First-principles data

## cubic Hf$_3$TiO$_8$ [Pm$\bar{3}$m]
DFT (LDA) results
calculated smallest direct gap: 1.490 eV

## ZrO2 [P42/nmc], +2.4% uniaxial strain along [001]
DFT-PBEsol results
remark: without LO-TO splitting
highest zone-center phonon frequency: 640 cm-1
measured: unstrained ZrO2 (tetragonal, P42/nmc): highest zone-centre phonon 648 cm⁻¹ (powder, Raman spectroscopy)

## trigonal CsAu$_3$O$_2$ [P$\bar{3}$m1], biaxially strained by -2.25% in the (10$\bar{1}$0) plane
TPSS results
remark: doubtful
mean electron effective mass: 1.80 m_e

## tetragonal Cd$_2$Mn$_3$O$_5$ [I4/mmm]
MACE-MPA-0 (machine-learned potential) results
remark: without LO-TO splitting
highest zone-center phonon frequency: 432 cm-1

## cubic PtCd$_2$ [Fm$\bar{3}$m], lattice parameters set to PtGa$_2$ values
DFT-PBE results
density of states within about 0.2 eV of the Fermi level: 0.314 states/eV per atom
mean Fermi velocity: 10.63 10⁵ m/s

## thortveitite-type indium disilicate
DFT-PBEsol results
density: 4.995 g/cm³
mean distance to the nearest neighbour: 1.722 Å
lattice constant a: 6.632 Å
lattice constant b: 8.649 Å
lattice constant c: 4.725 Å
β of the conventional cell: 102.7 °
measured: density 5112 kg/m³, a = 6.626, b = 8.604, c = 4.707 Å (single crystal, 300 K, single-crystal X-ray diffraction, on the paper's own axes)

## HfSnS$_2$Se$_2$, two-dimensional crystal, +3% equibiaxial in-plane strain
DFT-r2SCAN results
remark: doubtful
ionization energy: 6.58 eV

## HfSe2 [P42/nmc]
HSE06@PBE results
calculated band gap: 0.97 eV
measured: HfSe2 (phase not stated): band gap 1.13 eV (single crystal, 298 K, indirect, E perpendicular to c, optical transmission)

## rhombohedral Ba$_2$BiTaO$_6$, biaxially strained by -1% in the (0001) plane
DFT-r2SCAN results
calculated band gap: 2.90 eV
measured: Ba2BiTaO6 (R-3): band gap 3.2 eV (film, 40 nm, optical absorption)

## rhombohedral Hf$_4$WSi$_5$ [R$\bar{3}$m], pressurized to 12 GPa
DFT-PBEsol results
density of states within about 0.2 eV of the Fermi level: 0.325 states/eV per atom

## orthorhombic W$_3$Mo$_5$ [Cmm2]
DFT-PBEsol results
density of states within about 0.2 eV of the Fermi level: 0.586 states/eV per atom

## 1T-rhodium ditelluride [P$\bar{3}$m1], biaxially strained by -1.2% in the (0001) plane
DFT-PBE results
remark: without LO-TO splitting
highest zone-center phonon frequency: 184 cm-1

## orthorhombic Cs$_2$Pb$_2$Cl$_3$Br$_3$ [Pmmm]
PET-MAD-S 1.6 (machine-learned potential) results
elastic Debye temperature: 142.7 K

## cubic Be$_4$AgZn [F$\bar{4}$3m]
PET-OMat-S (machine-learned potential) results
formation energy: -0.01 eV/atom

## Pr5Cr2Sb [I4/mcm]
DFT-PBE results
lattice constant a: 8.142 Å
lattice constant c: 14.11 Å

## tetragonal ZrSnSe$_4$ [P$\bar{4}$m2]
PET-OMat-S (machine-learned potential) results
volume: 25.8 Å³/atom